| crystal | space group | case | observed | functional | remark | result |
|---|---|---|---|---|---|---|
| AlRuTi₂ | P4/mmm | - | - | PBEsol | - | bulk modulus B0 161 GPa |
| Ti₂CIn MAX phase | - | - | - | PW91+SOC | - | density of states within about 0.2 eV of the Fermi energy 0.310 states/eV per atom |
| W₇Ta | Im3̄m | - | - | r²SCAN | - | softest optical mode frequency at q = 0 (negative if unstable) 139.4 cm^-1; mean free path of electrons at 300 K 24.53 nm |
| NaNO₂ | Imm2 | ε_biax = +1% in the (010) plane | - | r²SCAN | - | electron effective mass m* 2.66 m_0 |
| MoZrGe₂ | R3̄m | - | - | r²SCAN | - | formation energy per atom -0.2 eV per atom |
| Zr₂HfN₃ | I4/mmm | - | - | PBEsol | - | calculated energy band gap 0.0 eV |
| VTa₃C₂ | P3m1 | - | - | PET-MAD-S 1.6 (machine-learned potential) | - | bulk modulus B0 231 GPa |
| SnInAuPd₂ | P3m1 | - | - | PET-MAD-S 1.6 (machine-learned potential) | - | C44 23.21 GPa; Poisson's ratio νH in the Hill approximation 0.377; polycrystalline longitudinal sound velocity 3.638 km/s; transverse acoustic velocity vT in polycrystalline form 1.617 km/s; θD from elastic constants 202.0 K |
| Ru₃Ti | I4/mmm | - | - | PBEsol | - | V/N 14 A^3/atom |
| rhombohedral Sb | R3̄m | uniaxially strained by -1% along [11̄00] | unstrained Sb (R-3m): volume 30.20 Å³/atom (diffraction) | MACE-MPA-0 (machine-learned potential) | doubtful: it relaxed to a cell whose proportions differ from the given one's by over 8% | V/N 32 A^3/atom |
| alpha-PtTi | - | - | - | PBE | - | density of states within about 0.2 eV of the Fermi energy 1.000 states/eV per atom; average electron speed at the Fermi level 3.326 10⁵ m/s |
| chalcopyrite AgAlS2 | I-42d | - | - | PBEsol | - | C44 25.67 GPa; largest normal-mode wavenumber at the simulation cell's Brillouin-zone center 435.2 cm^-1; Poisson's ratio νH in the Hill approximation 0.370; polycrystalline longitudinal sound velocity 5.073 km/s; transverse acoustic velocity vT in polycrystalline form 2.302 km/s; θD from elastic constants 281.5 K |
| 2H-ZnS | - | 5 GPa | ZnS (P63mc) at ambient pressure: volume 19.81 Å³/atom (diffraction) | LDA | - | V/N 18 A^3/atom |
| HfZrCN | P4/mmm | - | - | PBE | - | formation energy per atom -1.4 eV per atom |
| perovskite TaKO₃ | - | 2 GPa | TaKO3 (Pm-3m) at ambient pressure: Poisson's ratio 0.27; TaKO3 (cubic perovskite, Pm-3m) at ambient pressure: Debye temperature 594 K (from elastic constants, low-temperature limit) | PBEsol | - | Poisson's ratio νH in the Hill approximation 0.244; polycrystalline longitudinal sound velocity 7.409 km/s; transverse acoustic velocity vT in polycrystalline form 4.314 km/s; θD from elastic constants 612.5 K |
| cubic BAs | F4̄3m | uniaxially strained by +4.5% along [111] | - | PBE+D3(BJ) | - | electron effective mass m* 0.33 m_0 |
| MoNbTaP₃ | P6̄ | - | - | PBE+rVV10L | - | calculated energy band gap 0.0 eV |
| Be | P6₃/mmc | - | - | PBE | - | ρ0 × λ (∥ c) 24.88 10⁻¹⁶ Ω m² |
| cubic GaP | - | keeping the AlP lattice | unstrained GaP (F-43m): smallest direct gap 2.78 eV (298 K, at zone centre) | GW (G0W0@PBE) | - | calculated smallest direct gap 2.623 eV |
| Ti₂MoHfN₄ | P4mm | - | - | SevenNet-0 (machine-learned potential) | - | V/N 10 A^3/atom |
| TiSnS4 | I-4 | - | - | PBEsol | - | C13 15.96 GPa; C33 36.98 GPa; C44 14.29 GPa; Poisson's ratio νH in the Hill approximation 0.231; polycrystalline longitudinal sound velocity 2.970 km/s; transverse acoustic velocity vT in polycrystalline form 1.758 km/s |
| PbCN₂ | R3̄m | - | - | PBEsol | - | C33 150.0 GPa; C44 15.55 GPa; Poisson's ratio νH in the Hill approximation 0.367; polycrystalline longitudinal sound velocity 3.840 km/s; transverse acoustic velocity vT in polycrystalline form 1.757 km/s; θD from elastic constants 229.3 K |
| AlB2-type YB₂ | - | 4 GPa | YB2 (AlB2 type, P6/mmm) at ambient pressure: density 5.05 g/cm³ (calculated from the unit cell); YB2 (hexagonal, P6/mmm) at ambient pressure: a = 3.298, c = 3.843 Å | PBEsol | - | unit-cell parameter a 3.249 Å; unit-cell edge length c 3.794 Å; theoretical density 5.292 g/cm^3; average nearest-neighbor distance 2.140 Å; minimum distance from B to its nearest neighbors 1.876 Å; longest B–X distance (X = first-shell neighbor) 1.876 Å |
| fluorite-type LaH2 | Fm-3m | - | Debye temperature 243 K | PBE+D3(BJ) | - | θD from elastic constants 339.5 K |